Q: What does r2SCAN+rVV10 give for In$_\text{Zn}$ (site 2 of 2) in MgO$_{2}$Zn (C2/m, monoclinic) (1 in 6)?
A: The theoretical maximum bandgap in the neighbourhood of the Fermi energy is 2.145 eV and the theoretical occupied-unoccupied gap is 0.000 eV.
As measured, MgO2Zn (alloy, P63mc) has a band gap of 4.5 eV (film).

Task: estimate the DFT-PBE result for CuRh (P-6m2, hexagonal) (remark: doubtful).
Answer: magnetic moment 0.26 Bohr magnetons per atom